Computed values

crystal & symmetry & functional & calculated band-gap energy [eV] & experiment \\
\hline
BaGeOTeS & P2$_1$2$_1$2$_1$ & HSE06+D3 & 3.0 & - \\
Cs2KBiF6 & Fm-3m & HSE06 hybrid DFT & 6.3 & - \\
2H-CuAlO$_2$ & P6$_3$/mmc & r2SCANh & 3.2 & - \\
Rb2MnSe2 & Ibam & r2SCAN+rVV10 & 2.5 & - \\
Ti3O3N2 & Cmcm & r2SCANh & 2.6 & - \\
ordered Hg$_{0.5}$Cd$_{0.5}$O & C2/m & HSE06+D3 & 2.1 & - \\
gahnite (ZnAl$_2$O$_4$) & - & evGW0 & 7.6 & - \\
Cu$_2$As$_2$O$_7$ & C2/m & DFT (PBEsol) & 0.6 & - \\
La$_2$ScAlO$_6$ (lanthanum scandium aluminum oxide) & C2/m & HSE06 hybrid DFT & 5.5 & - \\
IrTeI & P42/mmc & HSE06 hybrid DFT & 0.0 & - \\
KSbF$_6$ & P$\bar{3}$1c & HSE06 hybrid DFT & 7.9 & - \\
NaCuHf(CN$_2$)$_3$ & P6$_3$ & r2SCANh & 2.7 & - \\
MnHf$_3$N$_4$ (manganese hafnium nitride) & Pm$\bar{3}$m & r2SCAN meta-GGA & 0.0 & - \\
Ca$_2$BeWN$_4$ (calcium beryllium tungsten nitride) & C2 & HSE06 hybrid DFT & 3.8 & - \\
Lu2BiGaO6 & Cmc21 & HSE06 hybrid DFT & 4.2 & - \\
BaNb2O6 & Pmma & HSE06 hybrid DFT & 3.3 & BaNb2O6 (C2221): band gap = 3.84 eV (powder, diffuse reflectance) \\
Zr2NbRu & P4/mmm & r2SCAN meta-GGA & 0.0 & - \\
ordered FeSe$_{0.5}$S$_{1.5}$ & P2$_1$ & HSE06 hybrid DFT & 1.9 & - \\
Mg$_2$Co$_5$BeB$_2$ (magnesium cobalt beryllium boride) & P4/mbm & r2SCAN meta-GGA & 0.0 & - \\
ordered NbIBr$_{2.5}$Cl$_{0.5}$ & P1 & HSE06 hybrid DFT & 1.5 & - \\
NaAs$_4$O$_6$Br & C2/m & HSE06 hybrid DFT & 4.3 & - \\
CaBiF7 & P21 & r2SCAN meta-GGA & 1.7 & - \\
CsGaTeSe & Immm & HSE06 hybrid DFT & 2.0 & - \\
CsKCl & P4/nmm & r2SCAN+rVV10 & 0.0 & - \\
RuC$_3$O$_4$Br$_2$ & Cm & r2SCAN+rVV10 & 2.0 & - \\
(Br$_2$)(Cl$_2$)(ICl$_3$) & P1 & HSE06+D3 & 2.7 & - \\
Li$_5$CSe$_2$ & Immm & HSE06 hybrid DFT & 3.3 & - \\
Mn$_2$Fe$_3$VO$_8$ (manganese iron vanadium oxide) & C2/m & r2SCAN+U & 0.8 & - \\
Cd2Al2Te5 & Imm2 & HSE06 hybrid DFT & 1.4 & - \\
Ba$_2$TeCl$_3$ & P$\bar{1}$ & r2SCAN+rVV10 & 1.9 & - \\
NaTl$_3$S$_4$ (sodium thallium sulfide) & I422 & HSE06 hybrid DFT & 2.1 & - \\
KCu$_3$S$_2$ (potassium copper sulfide) & P$\bar{3}$m1 & HSE06 hybrid DFT & 2.6 & KCu3S2 (C2/m): band gap = 1.46 eV (powder, UV-vis absorption) \\